Simulation summary

With r²SCAN, we obtain for Pd5RhSn2 [Pbam] an atomic volume of 15.9 Å3/atom. Calculations on Se4SnTl2Zn [I-42m] with r2SCAN+rVV10 yield an atomic volume of 26.8 Å3/atom. With r²SCAN, we obtain for ZrMn6Sn4Ge2 [P6/mmm] an atomic volume of 17.2 Å3/atom. Calculations on LaPTe [Pnma] with r2SCAN+rVV10 yield an atomic volume of 27.3 Å3/atom. Calculations on Na3PuO4(O2) [P21/c] with r²SCAN yield an atomic volume of 13.5 Å3/atom. Calculations on Co6Ti5Zn [Immm] with r²SCAN yield an atomic volume of 13.0 Å3/atom. With r2SCAN+U, we obtain for Cu2Cr2O7 (copper(I) dichromate) [C2/c] an atomic volume of 12.9 Å3/atom. Calculations on BeFeF5 [Pnma] with r2SCAN+U yield an atomic volume of 14.2 Å3/atom. Calculations on CKNpO5 [P63/mmc] with r2SCAN+U yield an atomic volume of 14.2 Å3/atom. Calculations on LaZn2In [Cmcm] with r²SCAN yield an atomic volume of 22.2 Å3/atom. With r2SCAN+U, we obtain for CoO8RbRu2 [C2/m] an atomic volume of 16.2 Å3/atom. Experimentally, MoO6Tm2 (C2/c) has a volume of 12.45 Å³/atom (diffraction). With r²SCAN, we obtain for MoO6Tm2 [C2/c] an atomic volume of 12.2 Å3/atom. With r²SCAN, we obtain for Ge4Ni15Ti [P4/mmm] an atomic volume of 11.1 Å3/atom. Calculations on C10H20O4 [P-1] with r2SCAN+rVV10 yield an atomic volume of 7.6 Å3/atom. Calculations on Ga9Y2Zr [P4/mmm] with r²SCAN yield an atomic volume of 18.4 Å3/atom. With r²SCAN, we obtain for GaMgNiPd [F-43m] an atomic volume of 13.8 Å3/atom.